| formula | space group | case | functional | remark | result | measured |
|---|---|---|---|---|---|---|
| tetragonal PdHf2 | I4/mmm | +1% biaxial strain parallel to (001) | PBE | - | DOS within ~0.2 eV of EF 0.603 states/eV per atom; mean Fermi velocity ⟨vF⟩ 4.813 10⁵ m/s; elastic strain energy 2.058 meV per atom; half-trace of the in-plane stress tensor (compression negative) 1.724 GPa | - |
| rock-salt ScSb | Fm-3m | - | PBEsol | - | bulk elastic modulus 72 GPa | bulk modulus = 58 GPa |
| trigonal ScIn2N3 | P-3m1 | - | PBE | without LO-TO splitting | ω_max(Γ) 569 cm-1 | - |
| AlSb | F-43m | at 4 GPa | HSE06 | - | calculated E_gap 1.59 eV | AlSb (F-43m) at ambient pressure: band gap = 1.6 eV (300 K) |
| rhombohedral ordered Mg0.5Zn0.5O | R-3m | - | LDA (VWN) | - | calculated Eg^dir 2.953 eV | Mg0.5Zn0.5O (alloy, P63mc): band gap = 4.5 eV (film) |
| rhombohedral YRbS2 | R-3m | +1.6% biaxial strain parallel to (0001) | PBEsol | - | transverse wave speed cT in a polycrystalline solid 2.750 km/s; θD from the mean sound velocity 302.4 K | - |
| Na2O | Fm-3m | at 7.5 GPa | PBE | - | calculated Eg^dir 2.378 eV | - |
| macedonite (TiPbO3) | - | at 5 GPa | PBE | - | volume 12.5 Å3/atom | TiPbO3 (P4mm) at ambient pressure: volume = 12.66 Å³/atom (90 K, diffraction) |
| rhombohedral NaNCO | R3m | - | WC | - | formation energy per atom -0.95 eV atom⁻¹ | formation enthalpy = -405 kJ/mol (298.15 K, critically evaluated thermochemical data) |
| ScGe | Cmcm | - | r2SCAN | - | DOS within ~0.2 eV of EF 0.468 states/eV per atom; direction-averaged Drude plasma frequency 3.983 eV; orientationally averaged ρλ figure of merit 15.86 10⁻¹⁶ Ω m² | - |
| trigonal InBPSb | P3m1 | - | LDA | - | formation energy per atom 0.14 eV atom⁻¹ | - |
| NaCl-type SnSe | - | - | PBEsol | - | bulk elastic modulus 58 GPa | SnSe (Pnma): bulk modulus = 31 GPa (isothermal) |